DFT-HSE06 gives Cl6 Rb1 Sn2 Tl1 (R3) (fixed RbTlPb<sub>2</sub>Cl<sub>6</sub> cell) a calculated smallest valence-to-conduction band gap at the same k-point of 3.268 eV.
DFT-PBEsol predicts that At2 Cs2 K1 Na1 O1 (Immm) has a θ<sub>D</sub> from the mean sound velocity of 93.71 K.
When SnI2 (layered 2H-PbI2 type (1T) monolayer, P-3m1) is measured, the band gap is 2.9 eV (monolayer, film, scanning tunnelling spectroscopy). DFT-HSE06 predicts that tin diiodide (P3m1) (+1.12% shear deformation between [0001] and [1-100]) has a calculated smallest valence-to-conduction band gap at the same k-point of 2.327 eV.
AM05 gives cubic Laves phase HfNi<sub>2</sub> a DOS near E<sub>F</sub> (about ±0.2 eV) of 0.640 states/eV per atom.
DFT-PBEsol gives ordered Mg<sub>0.2</sub>Cd<sub>0.6</sub>Hg<sub>0.2</sub>Se (R3m) a VRH shear modulus G of 15.07 GPa, a Hill-averaged Young's modulus of 41.14 GPa, a C11 of 76.32 GPa, a C12 of 41.02 GPa and a C13 of 35.85 GPa.
DFT-PBEsol predicts that In2 S3 Sn1 Te2 (P1) has an effective mass of electrons of 0.21 m_e.
DFT-r2SCAN gives Ti5 Zn1 (P-6m2) a calculated E<sub>g</sub> of 0.00 eV.
DFT-PBEsol predicts that NiAsTe (Pmn21) has a cell volume per atom of 18.9 Å3/atom.